Br3 Cs1 Tl1 [Pm-3m] (uniaxially strained by +1.5% along [110]) was studied in PBE+D4, where its average volume per atom equals 40 A^3/atom.
Pb6 S3 Se2 Te1 [P2/m] (uniaxially strained by -2% along [100]) was studied in PBEsol, where its average volume per atom equals 28 A^3/atom.
ordered Sc0.5In0.5N [R-3m] was studied in PBE, where its average volume per atom equals 12 A^3/atom.
Au1 Cl4 Sc1 [C2/m] was studied in PET-MAD-S 1.6+D3(BJ) (machine-learned potential), where its average volume per atom equals 25 A^3/atom.
Ge2 Hf3 [P4/mbm] ((110) biaxial strain, ε = -3%) was studied in PBEsol, where its average volume per atom equals 18 A^3/atom.
Li2 O7 V3 [Fmmm] was studied in PBE+U, where its average volume per atom equals 11 A^3/atom.
Within PET-OMAD-S (machine-learned potential), Cd1 In2 Mg2 O8 Si1 [Cm] ((001) biaxial strain, ε = -1.6%) is found to have an average volume per atom of 12 A^3/atom.
Within PBEsol, ordered Sc0.5Al0.5N [I41/amd] ((001) biaxial strain, ε = +0.8%) is found to have an average volume per atom of 10 A^3/atom.
ordered Ba0.5Sr0.5TiO3 [P4/mmm] (P4/mmm chemical order, 33% hetero-pairs) was studied in rigid-ion Morse (force field), where its average volume per atom equals 12 A^3/atom.
Within SevenNet-0 (machine-learned potential), CoAl [Cm] (-2% biaxial strain in the (010) plane) (remark: doubtful: it relaxed to a cell whose proportions differ from the given one's by over 8%) is found to have an average volume per atom of 12 A^3/atom.
Within PET-OMAD-S (machine-learned potential), Al1 C1 Nb1 Ti1 [P-3m1] (uniaxially strained by +1.2% along [0001]) is found to have an average volume per atom of 14 A^3/atom.
Bi1 La1 O1 S2 [P4/nmm] was studied in r2SCAN+rVV10, where its average volume per atom equals 23 A^3/atom.
Within PET-OMat-S (machine-learned potential), HfTi4N5 [I4/m] (-2.4% uniaxial strain along [100]) is found to have an average volume per atom of 10 A^3/atom.
In the lab, unstrained ZnS (P63mc) shows a volume of 19.81 Å³/atom (diffraction). Within PBE, wurtzite zinc monosulfide [P63mc] (uniaxially strained by -3% along [1-100]) is found to have an average volume per atom of 20 A^3/atom.
Within PET-OMat-S (machine-learned potential), Zr3TiN4 [Pm-3m] is found to have an average volume per atom of 12 A^3/atom.
Within PBEsol, ordered Ba0.5Ca0.5Pd2Sb2 [I4/mmm] is found to have an average volume per atom of 24 A^3/atom.
MnFe2Ni3 [C2/m] (-0.5% biaxial strain in the (100) plane) was studied in MEAM (force field), where its average volume per atom equals 12 A^3/atom.
Al1 Cu1 P2 Zn1 [Pmmm] was studied in r2SCAN, where its average volume per atom equals 18 A^3/atom.
NbTiO4 [P21/c] was studied in MACE-MPA-0 (machine-learned potential), where its average volume per atom equals 12 A^3/atom.
Within PBE, TiWNi2Si4 [P2/m] (at 8 GPa) is found to have an average volume per atom of 13 A^3/atom.
Sn2GeSi [R3m] (-1% uniaxial strain along [0001]) was studied in PET-OMAD-S (machine-learned potential), where its average volume per atom equals 28 A^3/atom.
Within MACE-MPA-0 (machine-learned potential), Hf2ZrTiO8 [P-42m] is found to have an average volume per atom of 11 A^3/atom.
Within revTPSS, ordered Sn0.5Si0.5O2 [Cmmm] is found to have an average volume per atom of 10 A^3/atom.
Within PBE, FeCo9 [P-6m2] (+3% uniaxial strain along [1-100]) is found to have an average volume per atom of 11 A^3/atom.
When MgF2 (P42/mnm) is measured, the volume is 10.88 Å³/atom (diffraction). fluorite-type magnesium difluoride was studied in PET-MAD-S 1.6 (machine-learned potential), where its average volume per atom equals 10 A^3/atom.
Experimentally, IrO2 (P42/mnm) has a volume of 10.68 Å³/atom (diffraction). IrO2 [P42/mnm] was studied in PBEsol, where its average volume per atom equals 11 A^3/atom.
Measurements on unstrained SrRuO3 (Pnma) find a volume of 12.08 Å³/atom (diffraction). Within PBE, tetragonal perovskite monostrontium ruthenate [I4/mcm] ((001) biaxial strain, ε = +1.2%) is found to have an average volume per atom of 13 A^3/atom.
Measurements on GaP (F-43m) find a volume of 20.24 Å³/atom (diffraction). Within r2SCAN, 2H-gallium monophosphide is found to have an average volume per atom of 20 A^3/atom.
When unstrained CrPO4 (Imma) is measured, the volume is 11.74 Å³/atom (diffraction). β-CrPO4 [Cmcm] (+1.5% biaxial strain in the (001) plane) was studied in PBEsol (remark: not the ground state), where its average volume per atom equals 10 A^3/atom.
Within GFN1-xTB (tight binding), WSSe [Cm] (+1.6% biaxial strain in the (100) plane) is found to have an average volume per atom of 18 A^3/atom.
Within PBE, ordered InAs0.5Sb0.5 [P3m1] is found to have an average volume per atom of 33 A^3/atom.
In the lab, InSb (F-43m) shows a volume of 33.98 Å³/atom (diffraction). Within PBE, wurtzite indium monoantimonide is found to have an average volume per atom of 37 A^3/atom.